With PET-MAD-S 1.6 (machine-learned potential), we obtain for ordered LaAs0.5Sb0.5 (space group P4/mmm, no. 123) a V/N of 32.2 Å^3/atom. Calculations on ZnGeTe (space group P3m1, no. 156) with vdW-DF3-opt2 yield a V/N of 22.6 Å^3/atom. With r2SCAN meta-GGA, we obtain for SrMg3ZnO5 (space group Cm) a V/N of 11.3 Å^3/atom. Calculations on high tridymite (silicon dioxide) with DFT (PBEsol) yield a V/N of 17.1 Å^3/atom. When it is measured, the volume is 15.23 Å³/atom (diffraction). With r2SCAN meta-GGA, we obtain for Ba2MgSO6 (space group Fm-3m, no. 225) a V/N of 11.9 Å^3/atom. With DFT (PBEsol), we obtain for BaMg6Au4 (space group P-6m2) a V/N of 21.2 Å^3/atom. With DFT (PBEsol), we obtain for Zr3Mn2Zn (space group P4/mmm) a V/N of 16.4 Å^3/atom. With SOGGA11, we obtain for ScAsO3 (space group R3m, no. 160) a V/N of 15.9 Å^3/atom. With DFT (PBEsol), we obtain for RbZnI3 (space group C2/m, no. 12) a V/N of 40.6 Å^3/atom. Calculations on TaPt2S5Te (space group Cm) with rev-vdW-DF2 yield a V/N of 20.6 Å^3/atom. With r2SCAN meta-GGA, we obtain for tetragonal diiron boride (space group I4/mcm, no. 140) a V/N of 9.2 Å^3/atom. Measurements on it find a volume of 9.24 Å³/atom (diffraction). Calculations on CrPt3 (space group P63/mmc) with r2SCAN meta-GGA yield a V/N of 14.9 Å^3/atom. Experimentally, CrPt3 (Pm-3m) has a volume of 14.52 Å³/atom (diffraction). Calculations on MgLa2Cu2 (space group P4/mbm, no. 127) with SevenNet-0 (machine-learned potential) yield a V/N of 24.5 Å^3/atom. Experimentally, MgLa2Cu2 (P4/mbm) has a volume of 24.86 Å³/atom (diffraction). Calculations on SrCeN2 (space group R-3m, no. 166) with r2SCAN+D3(BJ) yield a V/N of 16.9 Å^3/atom. In experiments on it, the volume is 17.00 Å³/atom (diffraction). With r2SCAN meta-GGA, we obtain for K2MgZrSe2S2 (space group P2/m, no. 10) a V/N of 24.7 Å^3/atom. With r2SCAN meta-GGA, we obtain for Zr2RuSi2 (space group Immm, no. 71) a V/N of 16.7 Å^3/atom. Calculations on Ta4Re2MoIr (space group Pmmm, no. 47) with PET-OMAD-S (machine-learned potential) yield a V/N of 16.0 Å^3/atom. Calculations on LaCuSO (space group R3m, no. 160) with MACE-MPA-0 (machine-learned potential) yield a V/N of 22.9 Å^3/atom. Experiment gives LaCuSO (P4/nmm) a volume of 17.00 Å³/atom (diffraction). Calculations on HgVO3 (space group P-1, no. 2) with r2SCAN+D3(BJ) yield a V/N of 14.2 Å^3/atom. With r2SCAN meta-GGA, we obtain for AlGaTiO5 (space group Cmc21) a V/N of 10.7 Å^3/atom. Calculations on Ba4CrCuF12 (space group C2/m, no. 12) with PET-OMat-S (machine-learned potential) yield a V/N of 16.8 Å^3/atom. Calculations on Ni6In2N (space group Fm-3m, no. 225) with r2SCAN meta-GGA yield a V/N of 11.9 Å^3/atom. With PET-OMat-S (machine-learned potential), we obtain for Zr5RhZn4 (space group P4/mmm, no. 123) a V/N of 18.5 Å^3/atom. With DFT (PBEsol), we obtain for Fe5Co (space group P-1, no. 2) (remark: doubtful: it relaxed to a cell whose proportions differ from the given one's by over 8%) a V/N of 11.0 Å^3/atom. Calculations on Sc2TaB2 (space group C2/c) with DFT (PBEsol) yield a V/N of 15.8 Å^3/atom. Calculations on CaSO (space group Imm2) with r2SCAN meta-GGA yield a V/N of 18.2 Å^3/atom. Calculations on CuPtNi2Al4 (space group C2/m) with r2SCAN meta-GGA yield a V/N of 12.7 Å^3/atom. Calculations on La2PdCuGe2 (space group P-6m2, no. 187) with DFT (PBEsol) yield a V/N of 21.9 Å^3/atom. Calculations on SbSeCl (space group P2_1/m, no. 11) with DFT-LDA yield a V/N of 26.5 Å^3/atom. Calculations on BeZnS2 (space group Cm, no. 8) with BEEF-vdW yield a V/N of 17.5 Å^3/atom. With DFT (PBEsol), we obtain for La2Y2AlGa3 (space group P-4m2, no. 115) a V/N of 24.0 Å^3/atom. With DFT (PBEsol), we obtain for Pt (platinum) (space group Fm-3m, no. 225) a V/N of 15.0 Å^3/atom. As measured, it has a volume of 15.08 Å³/atom (diffraction).